- HfNbTi₂O₈ (C2/m, #12): MACE-MPA-0 (machine-learned potential) lowest ω_opt(Γ) (< 0 if imaginary) -123.7 cm-1
- BiMn₂SbO₆ (R3, #146): MACE-MPA-0 (machine-learned potential) (remark: without LO-TO splitting) highest-frequency Γ mode without LO–TO splitting 482 cm-1
- ordered Mg₀.₅Zn₀.₅S₀.₅Se₀.₅ (Pmm2, #25), +1% axial strain in the [001] direction: PET-OMat-S (machine-learned potential) mean atomic volume 23.5 Å3/atom
- CaSi2 (Pnma): optB88-vdW (remark: doubtful: it includes the strain energy of another functional's geometry) enthalpy of formation -0.35 eV per atom [experiment: CaSi2 (R-3m): formation enthalpy -113 kJ/mol, or -0.392 eV per atom (give or take 0.017, at 298 K, from vapour pressures by Knudsen effusion)]
- GeSi₅C₅Sn (P3m1, #156): PBEsol lattice parameter a 3.226 angstrom, c-axis length 16.70 angstrom, ρ_calc 4.324 g cm⁻³, average nearest-neighbor distance 1.945 angstrom
- GdPtHgMg (F-43m, #216), under 4.5 GPa: PBEsol+U net spin moment 1.81 μB per atom
- cubic strontium tin oxide: MACE-MPA-0 (machine-learned potential) G_H 85.53 GPa, Young's modulus (Voigt–Reuss–Hill average) 213.1 GPa, elastic constant C11 273.7 GPa, elastic constant C12 72.70 GPa, elastic constant C44 76.78 GPa
- ordered Ba₀.₅Sr₀.₅O (P4/mmm, #123), under 6 GPa: AM05 theoretical E_g 1.89 eV
- TaNbS₅ (Pmm2, #25): PBEsol enthalpy of formation -0.66 eV per atom
- FeNi (Pm-3m), on the lattice of FePd: revTPSS net spin moment 1.91 μB per atom [experiment: unstrained FeNi (alloy, Fm-3m): saturation moment per atom 1.64 μB (magnetic induction)]
- Ti₂N₂O (Cmc2₁, #36): rSCAN mean atomic volume 16.4 Å3/atom
- ordered Ga₀.₇₅Al₀.₂₅P (P-4m2, #115), at the lattice parameters of Ga₃AlAs₄: HSE06@PBE theoretical E_g 1.60 eV
- manganese monoselenide (R-3m, #166), biaxially strained by +0.75% in the (0001) plane: AM05+U net spin moment 0.00 μB per atom
- WMo3Te8 (Imm2), -3.6% biaxial strain in the (001) plane, other dimensions held: rev-vdW-DF2 CBM effective mass 0.42 m₀
- ZrReSi (P-62m, #189): AM05 density of states N(E) averaged over approximately E_F ± 0.2 eV 0.266 states/eV per atom
- CoPd2Ni (P3m1): PET-OMat-S (machine-learned potential) enthalpy of formation 0.05 eV per atom